Computed values

r2SCAN+U+rVV10 predicts that K2VO(SO4)2 in Cc (remark: the magnetic order is undecided) has a magnetic moment of 0.07 μB per atom.
r2SCAN+rVV10 predicts that CuSn2Bi3 in P4bm has a magnetic moment of 0.00 μB per atom.
r2SCAN+rVV10 predicts that Ni3PdSb3 in Pbcm has a magnetic moment of 0.00 μB per atom.
r2SCAN predicts that allabogdanite (Fe2P) in Pnma has a magnetic moment of 1.02 μB per atom. Measurements on Fe2P (P-62m) find a net moment of 0.98 μB/atom (by magnetisation measurements, on a single crystal).
r2SCAN gives La3NiAlS7 in P6_3 a magnetic moment of 0.00 μB per atom.
r2SCAN gives MgZn3O4 in I4/mmm a magnetic moment of 0.00 μB per atom.
r2SCAN+rVV10 predicts that Zn3HfS5 in Pmn2_1 has a magnetic moment of 0.00 μB per atom.
r2SCAN predicts that Pt3Ge5 in C2/m has a magnetic moment of 0.00 μB per atom.
r2SCAN gives Nd2Tb4O8(O2) in C2/c (remark: 4f moments left out) a magnetic moment of 0.00 μB per atom.
r2SCAN gives Na2Mg3Pb2 in Pmma a magnetic moment of 0.00 μB per atom.
r2SCAN predicts that LaAgMgSe3 in Pc has a magnetic moment of 0.00 μB per atom.
r2SCAN gives Ga2IrO5 in C2/c a magnetic moment of 0.00 μB per atom.
r2SCAN predicts that SrCaLu2O5 in Cmc21 has a magnetic moment of 0.00 μB per atom.
r2SCAN gives CuCd2AuS4 in Cmmm a magnetic moment of 0.00 μB per atom.
r2SCAN0 predicts that CsPO3 in I-4 has a magnetic moment of 0.00 μB per atom.
r2SCAN predicts that WReCo4B2 in Amm2 has a magnetic moment of 0.04 μB per atom.
r2SCAN predicts that Ti3O in P6_3/mmc has a magnetic moment of 0.00 μB per atom.
r2SCAN+rVV10 gives Ge3MoSe6 in P2/c a magnetic moment of 0.00 μB per atom.
r2SCAN+rVV10 predicts that Au2Sn3S4 in R-3m has a magnetic moment of 0.00 μB per atom.
PBEsol predicts that Ti5Co6Ni2Cu2In5 in I-4m2 (remark: the magnetic order is undecided) has a magnetic moment of 0.08 μB per atom.
r2SCAN predicts that Cr4CoAlB4 in Pmm2 (remark: the magnetic order is undecided) has a magnetic moment of 0.22 μB per atom.
r2SCAN+U predicts that CrVO3 in Ibca (remark: the magnetic order is undecided) has a magnetic moment of 0.60 μB per atom.
r2SCAN gives ScHf3N5 in Pbam a magnetic moment of 0.00 μB per atom.
r2SCAN+rVV10 gives Ga3Bi5 in I4/mmm a magnetic moment of 0.00 μB per atom.
r2SCAN predicts that TlAuHfO5 in P1 has a magnetic moment of 0.00 μB per atom.
r2SCAN+U gives Pt2CrTiO6 in P-1 a magnetic moment of 0.00 μB per atom.
r2SCAN gives Co2SnGe in P-6m2 a magnetic moment of 0.00 μB per atom.
r2SCAN predicts that YInW2N6 in P2_1/m has a magnetic moment of 0.00 μB per atom.
r2SCAN+rVV10 gives CrTeI in P41212 a magnetic moment of 1.00 μB per atom.
r2SCAN+rVV10 gives Mg2CoSe3 in Cmc2_1 a magnetic moment of 0.00 μB per atom.
r2SCAN+rVV10 gives RuSnSi2As5 in Cmce a magnetic moment of 0.00 μB per atom.
r2SCAN gives LiMnTe2 in P-31m a magnetic moment of 1.01 μB per atom.